Computed values

We ran HSE06+D3(BJ) on Zr3S3Se2Te (P3m1) (-2.4% biaxial strain in the (0001) plane, other dimensions held) and found that its density of states within about 0.2 eV of the Fermi level is 0.150 states/eV per atom, its energy relative to the unstrained cell is 11.11 meV/atom and its mean in-plane stress, positive in tension is -3.521 GPa.
When Ca2RuGaN (P4/mmm) is calculated with r²SCAN, the density of states within about 0.2 eV of the Fermi level is 0.283 states/eV per atom.
We ran PBEsol on CdCoNiPb (F-43m) (on the lattice of CdRhNiPb) and found that its density of states within about 0.2 eV of the Fermi level is 0.740 states/eV per atom, its mean Fermi velocity is 3.389 10⁵ m/s, its spin polarisation near the Fermi level is -41.90 % and its largest spin moment on one atom is 1.150 μB.
When WGa2 (Cmcm) is calculated with HSE06, the density of states within about 0.2 eV of the Fermi level is 0.158 states/eV per atom, the shear modulus (Hill average) is 117.1 GPa, the Young's modulus (Hill average) is 288.8 GPa, the Poisson's ratio (Hill average) is 0.233, the longitudinal speed of sound in a polycrystal is 5.325 km/s and the transverse speed of sound in a polycrystal is 3.142 km/s.
We ran r2SCAN-L on Pd2InHf (P4/mmm) and found that its density of states within about 0.2 eV of the Fermi level is 0.502 states/eV per atom and its mean Fermi velocity is 4.246 10⁵ m/s.
When bcc Mo is calculated with LDA, the density of states within about 0.2 eV of the Fermi level is 0.624 states/eV per atom, the mean Fermi velocity is 8.144 10⁵ m/s, the Drude plasma energy (mean over directions) is 9.100 eV and the resistivity times mean free path, ρλ (mean over directions) is 5.634 10⁻¹⁶ Ω m². Measurements on Mo (Im-3m) find a plasma energy of 7.5 eV. Measurements on Mo (Im-3m) find a product of resistivity and mean free path of 7.7 10⁻¹⁶ Ω m² (film, 295 K, by Fuchs' model, Fuchs-Sondheimer fit of resistivity against thickness).
We ran WC on TiPtNiZn (I-4m2) (uniaxial strain ε = -1.5% along [100]) (remark: doubtful: the average over energy may be far from the value at the Fermi level itself, and can even change the other way) and found that its density of states within about 0.2 eV of the Fermi level is 0.630 states/eV per atom.
When ScGa2 (P6/mmm) is calculated with HSE06, the density of states within about 0.2 eV of the Fermi level is 0.317 states/eV per atom and the mean Fermi velocity is 7.001 10⁵ m/s.
We ran WC on VB2 (R-3m) (uniaxial strain ε = +1.6% along [0001]) and found that its density of states within about 0.2 eV of the Fermi level is 0.206 states/eV per atom.
We ran PBEsol on Nb6SbAl (Pm-3) (using the Nb6WAl cell parameters) and found that its density of states within about 0.2 eV of the Fermi level is 1.331 states/eV per atom.
We ran PBEsol on ZrAgGa (P-6m2) and found that its density of states within about 0.2 eV of the Fermi level is 0.679 states/eV per atom, its mean Fermi velocity is 3.819 10⁵ m/s, its shear modulus (Hill average) is 62.44 GPa, its Young's modulus (Hill average) is 160.4 GPa, its elastic constant C11 is 231.1 GPa and its elastic constant C12 is 87.20 GPa.
We ran PBEsol on BaAu4Sb (F-43m) and found that its density of states within about 0.2 eV of the Fermi level is 0.314 states/eV per atom, its shear modulus (Hill average) is 19.08 GPa, its Young's modulus (Hill average) is 53.78 GPa, its elastic constant C11 is 122.9 GPa, its elastic constant C12 is 86.37 GPa and its elastic constant C44 is 19.64 GPa.
We ran r2SCAN+rVV10 on LaCu2GeSi (I4mm) and found that its density of states within about 0.2 eV of the Fermi level is 0.273 states/eV per atom.
When BaFeO3 (Pm-3m) (-1.5% biaxial strain parallel to (001)) is calculated with BEEF-vdW, the density of states within about 0.2 eV of the Fermi level is 0.242 states/eV per atom, the spin polarisation near the Fermi level is -15.95 %, the largest spin moment on one atom is 2.929 μB, the energy relative to the unstrained cell is 4.260 meV/atom and the mean in-plane stress, positive in tension is -3.650 GPa.
When La2Zn3Ge (Pmm2) is calculated with SOGGA11, the density of states within about 0.2 eV of the Fermi level is 0.950 states/eV per atom.
When TiWPtAl3 (Amm2) is calculated with HSE06, the density of states within about 0.2 eV of the Fermi level is 0.214 states/eV per atom.
When NbTiAl (Imma) is calculated with LDA (VWN), the density of states within about 0.2 eV of the Fermi level is 0.954 states/eV per atom.
When D022 VPd3 (I4/mmm) is calculated with HSE06, the density of states within about 0.2 eV of the Fermi level is 0.331 states/eV per atom, the spin polarisation near the Fermi level is 14.86 % and the largest spin moment on one atom is 1.416 μB.
When Nb2Os (P-3m1) is calculated with r2SCAN-L, the density of states within about 0.2 eV of the Fermi level is 0.425 states/eV per atom.
When In2HgTe2 (P2_1/m) is calculated with AM05, the density of states within about 0.2 eV of the Fermi level is 0.374 states/eV per atom.
We ran r2SCAN+SOC on Ti2TaNbC4 (Pmmm) and found that its density of states within about 0.2 eV of the Fermi level is 0.289 states/eV per atom.
When Ta2Se3 (P2_1/m) is calculated with LDA (VWN), the density of states within about 0.2 eV of the Fermi level is 0.436 states/eV per atom.
When AlB2 (P6/mmm) (+2.4% uniaxial strain along [11-20], other dimensions held) is calculated with PBEsol, the density of states within about 0.2 eV of the Fermi level is 0.124 states/eV per atom, the energy relative to the unstrained cell is 8.464 meV/atom and the uniaxial stress, positive in tension is 12.79 GPa.
We ran LDA on Mg3Pd4Al2 (P-3m1) and found that its density of states within about 0.2 eV of the Fermi level is 0.367 states/eV per atom.